Simulation summary

[OFR2] orthorhombic ordered CdPtSi0.5Ge0.5 (space group Pmc2_1, orthorhombic): DOS within ~0.4 eV of EF = 0.326 states/eV per atom
[r²SCAN+D3(BJ)] monoclinic YClBr2 (space group C2/m, monoclinic), 2D sheet, 5 layers: E_vac − E_VBM = 7.77 eV
[optB88-vdW] rhombohedral BaCa2Mg2Sn2 (space group R-3m, rhombohedral), Zn replacing Mg (Zn_Mg), 1 in 8 (remark: doubtful: it includes the strain energy of another functional's geometry): substitutional energy = -0.27 eV
[r²SCAN+D3(BJ)-ATM] InSb2S4F, As replacing Sb (As_Sb) (5-fold site) in a sheet, 1 in 8: substitutional energy = 0.33 eV
[DFT (r2SCAN)] triclinic Ti7WO16 (space group P1, triclinic): largest single-site spin moment (m_max) = 1.034 μB
[DFT (LDA)] orthorhombic MgSnPAs (space group I2_12_12_1, orthorhombic), S replacing As (S_As), 1 in 8: calculated widest band gap in the vicinity of the Fermi level = 0.582 eV, calculated energy separation between the highest filled and lowest empty states = 0.000 eV
[MACE-MPA-0 (machine-learned potential)] trigonal Ba2SH2 (space group P-3m1, trigonal), Se replacing S (Se_S), 1 in 6: substitutional energy = 0.11 eV
[DFT (r2SCAN)] tetragonal ThRuSi3 (space group I4mm, tetragonal), neutral H in an interstitial position (H_i), 25-atom cell: greatest distance moved by any host atom = 0.119 Å
[SevenNet-0 (machine-learned potential)] monoclinic CrPS4 (space group C2/m, monoclinic) (remark: doubtful: it includes the strain energy of another functional's geometry): E_f = -0.43 eV/atom
[DFT (r2SCAN)] tetragonal SnO2 (space group P4_2/nmc, tetragonal): cell volume per atom = 11.4 Å³ per atom; vs experiment: SnO2 (P42/mnm): volume = 11.92 Å³/atom (diffraction)
[DFT-PBEsol] cubic TiRuCoGe (space group F-43m, cubic): unit-cell edge length a = 5.911 Å, density = 9.021 g/cm³, average nearest-neighbour interatomic distance = 2.560 Å, separation of the closest pair of atoms = 2.560 Å
[DFT (r2SCAN)] tetragonal Nb5As4 (space group I4/m, tetragonal), Cr replacing Nb (Cr_Nb) (12-fold site), 1 in 15: unit-cell edge length a = 9.821 Å, c = 3.474 Å, average distance from the dopant site to its 12 nearest neighbors = 2.815 Å, ΔV_atom/V_atom = -1.322 %
[hybrid DFT (HSE06)] orthorhombic Ta2RuNi5 (space group Cmmm, orthorhombic): E_f = -0.31 eV/atom
[LAK] hexagonal MgTi4SnC2 (space group P-6m2, hexagonal): DOS within ~0.4 eV of EF = 0.484 states/eV per atom
[DFT (r2SCAN)] monoclinic ordered Sn0.5Ge0.25Si0.25 (space group Pm, monoclinic): cell volume per atom = 27.8 Å³ per atom
[HISS] monoclinic Ti3C2O (space group C2/m, monoclinic), (010) surface plane, 4.5 Å film: calculated band gap = 0.00 eV
[WC] tetragonal Y5SnTe4 (space group I4/m, tetragonal), neutral Sn self-interstitial (Sn_i), 30-atom cell, from the pure elements (remark: doubtful: it includes the strain energy of another functional's geometry): defect formation energy = 2.94 eV
[DFT (r2SCAN)] tetragonal La2Zn2AsSbO2 (space group P4mm, tetragonal), In replacing Zn (In_Zn), 1 in 8: calculated widest band gap in the vicinity of the Fermi level = 0.221 eV, calculated energy separation between the highest filled and lowest empty states = 0.000 eV
[DFT-PBEsol] tetragonal CaPdMnGe2 (space group I-4m2, tetragonal): C13 = 69.80 GPa, C33 = 155.3 GPa, C44 = 44.35 GPa, largest single-site spin moment (m_max) = 3.002 μB, ν_VRH = 0.305, longitudinal wave velocity of the polycrystalline aggregate = 4.580 km s⁻¹
[WC] tetragonal Co4Ga (space group I4/m, tetragonal): magnetic moment = 1.02 μB per atom
[hybrid DFT (HSE06)] monoclinic ordered Cd0.2Hg0.6Zn0.2Te (space group Cm, monoclinic), neutral Hg monovacancy (V_Hg) (site 1 of 3), 30-atom cell, from the pure elements (remark: doubtful: it includes the strain energy of another functional's geometry): defect formation energy = 2.32 eV
[DFT-PBEsol] WIr2Al8 (space group Immm) (remark: without LO-TO splitting): highest optical phonon frequency at Γ = 391 cm^-1
[DFT-PBEsol] NbPt2Pd6 (space group C2/m), (001) surface, 17.7 Å film: work function = 5.07 eV
[hybrid DFT (HSE06)] rhombohedral Au3InSnBi (space group R3, rhombohedral), neutral H in an interstitial position (H_i), 24-atom cell: DOS within ~0.4 eV of EF = 0.346 states/eV per atom